Simulation summary

With GGA-PBEsol, we obtain for Mn₂HfSb₂ [I4/mmm] an average volume per atom of 18.7 A^3/atom.

Calculations on NiScNS [P4/mmm] with r²SCAN yield an average volume per atom of 12.9 A^3/atom.

With r²SCAN, we obtain for In₄NP₂Sb [P3m1] (P3m1 order with 20% unlike pairs) a cell length a of 4.099 Å, a cell parameter along the c axis of 13.79 Å, a volumetric mass density of 5.434 g/cm^3 and a mean nearest-neighbour distance of 2.453 Å.

Calculations on TiGeO4 [I-4] with SevenNet-l3i5 (machine-learned potential) yield an average volume per atom of 21.8 A^3/atom.

With GGA-PBEsol, we obtain for tetragonal spinel V₂ZnO₄ (at 2 GPa) a cell length a of 5.829 Å, a cell parameter along the c axis of 8.364 Å, a volumetric mass density of 5.404 g/cm^3, a mean nearest-neighbour distance of 1.945 Å, a d_min(O–first shell) of 1.927 Å and a longest O bond length in the first coordination shell of 2.013 Å. In experiments on V2ZnO4 (I41/amd) at ambient pressure, a = 5.953, c = 8.374 Å (1.8 K, neutron powder diffraction). In experiments on V2ZnO4 (spinel, Fd-3m) at ambient pressure, the density is 5.16 g/cm³ (X-ray density).

With GGA-PBEsol, we obtain for Al₆PdCo₅ [Cmmm] (+1.5% uniaxial strain along [010], other dimensions held) a total magnetic moment per atom of 0.11 Bohr magnetons per atom.

Calculations on Ni12SnSi3 [P4/mmm] with HSE06 yield an average DOS within approximately ±0.4 eV of the Fermi level of 0.407 states/eV per atom.

Calculations on C14 TiCr2 [P63/mmc] (-3% biaxial strain in the (0001) plane) with optB88-vdW yield an average DOS within approximately ±0.4 eV of the Fermi level of 0.870 states/eV per atom.

With HSE06, we obtain for Cs2MnF4 [I4/mmm] a largest atomic spin magnetic moment of 4.647 μB.

Calculations on Al₂Cu₃CoHf₂ [P3m1] with GGA-PBEsol yield a computed VBM–CBM gap of 0.00 eV.

With optPBE-vdW, we obtain for ScCu4As2 [P42/mnm] an average volume per atom of 15.2 A^3/atom.

Calculations on Al₃GaInY₂P₇ [Cm] with evGW0@r2SCAN yield a computed VBM–CBM gap of 2.06 eV.

Calculations on Ga₂Co₄MnV [R-3m] (R-3m order with 50% unlike pairs) with GGA-PBEsol yield a volumetric mass density of 8.759 g/cm^3, a mean nearest-neighbour distance of 2.421 Å, a cell length a of 4.001 Å and a cell parameter along the c axis of 39.47 Å.

With GGA-PBEsol, we obtain for Sn₈Au₂Pd₃Ag [Pm] an average volume per atom of 22.0 A^3/atom.

With rev-vdW-DF2, we obtain for SeO₂ (selenium(IV) oxide) [Pmc2₁] (+2% biaxial strain in the (010) plane, other dimensions held) (remark: doubtful: it relaxed to a cell whose proportions differ from the given one's by over 8%) a harmonic average of the effective mass of holes over crystal directions of 2.581 m_e, an optical transition energy (median) of 6.206 eV, an E(ε) − E(0) of 1.906 meV/atom and an avg. in-plane stress (+ = tension) of 1.407 GPa.

Calculations on C10H12N2O8S2 [P-1] (at 1 GPa) with r2SCAN+D3(BJ) yield a cell length a of 6.693 Å, a b lattice parameter of 6.743 Å, a cell parameter along the c axis of 7.784 Å, a volumetric mass density of 1.789 g/cm^3, a mean nearest-neighbour distance of 1.184 Å and a d_min(H–first shell) of 1.037 Å.